- D022 NbPd3: r2SCAN unit cell dimension a 3.901 Å, c 8.027 Å, ρ_calc 11.21 g/cm^3, mean nearest-neighbor separation 2.758 Å, shortest center-to-vertex distance in the Pd coordination polyhedron 2.758 Å, largest Pd–ligand distance in the first coordination shell 2.798 Å; vs observed: a = 3.895, c = 7.913 Å (diffraction)
- SiBr2Cl (C2/m, monoclinic), at a pressure of 0.5 GPa: HSE06+D3 unit cell dimension a 6.400 Å, lattice constant b 11.47 Å, c 7.338 Å, ρ_calc 2.858 g/cm^3, mean nearest-neighbor separation 2.111 Å, shortest center-to-vertex distance in the Cl coordination polyhedron 2.030 Å
- CaBi2O4 (C2/m, monoclinic): r2SCAN unit cell dimension a 11.24 Å, lattice constant b 3.519 Å, c 6.652 Å, ρ_calc 7.148 g/cm^3, mean nearest-neighbor separation 2.187 Å, conventional-cell β 112.8 degrees
- Pb2Sn2HgS5 (Cm, monoclinic): r2SCAN unit cell dimension a 7.349 Å, lattice constant b 4.201 Å, c 16.77 Å, ρ_calc 6.501 g/cm^3, mean nearest-neighbor separation 2.648 Å, conventional-cell β 91.95 degrees
- XeF2 (I4/mmm, tetragonal), at a pressure of 2 GPa: HSE06+D3 unit cell dimension a 4.118 Å, c 6.994 Å, ρ_calc 4.741 g/cm^3, mean nearest-neighbor separation 1.994 Å, shortest center-to-vertex distance in the F coordination polyhedron 1.994 Å, largest F–ligand distance in the first coordination shell 1.994 Å; vs observed: XeF2 (I4/mmm) at ambient pressure: a = 4.315, c = 6.99 Å (diffraction); XeF2 (tetragonal, I4/mmm) at ambient pressure: density 4.32 g/cm³ (calculated from crystal structure)
- Cs2TlVSe4 (I-42m), at 1 GPa: r2SCAN unit cell dimension a 8.438 Å, c 7.674 Å, ρ_calc 5.088 g/cm^3, mean nearest-neighbor separation 2.682 Å, shortest center-to-vertex distance in the Tl coordination polyhedron 3.042 Å, largest Tl–ligand distance in the first coordination shell 3.042 Å
- Sc3InN4 (Cmmm): r2SCAN unit cell dimension a 6.404 Å, lattice constant b 9.132 Å, c 3.223 Å, ρ_calc 5.386 g/cm^3, mean nearest-neighbor separation 2.251 Å, shortest center-to-vertex distance in the N coordination polyhedron 2.227 Å
- Ruddlesden-Popper Sr2TiO4 (I4/mmm), +0.5% biaxial strain in the (110) plane: r2SCAN unit cell dimension a 3.898 Å, c 12.68 Å, ρ_calc 4.951 g/cm^3, mean nearest-neighbor separation 2.120 Å, shortest center-to-vertex distance in the Ti coordination polyhedron 1.949 Å, largest Ti–ligand distance in the first coordination shell 1.996 Å; vs observed: unstrained Sr2TiO4 (I4/mmm): density 4.7 g/cm³; unstrained Sr2TiO4 (Ruddlesden-Popper, I4/mmm): a = 3.89, c = 12.7 Å
- LiCa4B3N6 (Im-3m): HSE06 unit cell dimension a 7.100 Å, ρ_calc 2.633 g/cm^3, mean nearest-neighbor separation 1.742 Å; vs observed: a = 7.115 Å (X-ray diffraction), density 2.626 g/cm³ (cubic, X-ray density)
- NaLi3Sr2Se4 (Cm, monoclinic): r2SCAN unit cell dimension a 16.41 Å, lattice constant b 4.408 Å, c 7.651 Å, ρ_calc 3.628 g/cm^3, mean nearest-neighbor separation 2.744 Å, conventional-cell β 117.8 degrees
- BaCaAg2As2 (P-3m1, trigonal): r2SCAN unit cell dimension a 4.549 Å, c 8.321 Å, ρ_calc 6.045 g/cm^3, mean nearest-neighbor separation 2.857 Å, shortest center-to-vertex distance in the Ag coordination polyhedron 2.632 Å, largest Ag–ligand distance in the first coordination shell 2.632 Å
- PbF2 (Fm-3m): r2SCAN unit cell dimension a 5.919 Å, ρ_calc 7.854 g/cm^3, mean nearest-neighbor separation 2.563 Å, shortest interatomic distance involving Pb 2.563 Å; vs observed: a = 5.94 Å, density 7.75 g/cm³ (cubic)
- ordered Zr0.5Ti0.5Te2 (C2/m, monoclinic): rVV10 unit cell dimension a 14.97 Å, lattice constant b 3.918 Å, c 6.820 Å, ρ_calc 6.043 g/cm^3, mean nearest-neighbor separation 2.846 Å, conventional-cell β 116.8 degrees
- TeCl3 (Cm), at 6 GPa: HSE06+D3 unit cell dimension a 5.937 Å, lattice constant b 10.69 Å, c 6.308 Å, ρ_calc 4.089 g/cm^3, mean nearest-neighbor separation 2.434 Å, shortest center-to-vertex distance in the Cl coordination polyhedron 2.366 Å
- Ga4N3P (I-42m, tetragonal): r2SCAN unit cell dimension a 4.764 Å, c 9.401 Å, ρ_calc 5.477 g/cm^3, mean nearest-neighbor separation 2.016 Å
- ordered SrSe0.8Te0.2 (I4/m, tetragonal): r2SCAN unit cell dimension a 10.06 Å, c 6.378 Å, ρ_calc 4.540 g/cm^3, mean nearest-neighbor separation 3.114 Å, mean Se–neighbor distance (6 nearest neighbors) 3.167 Å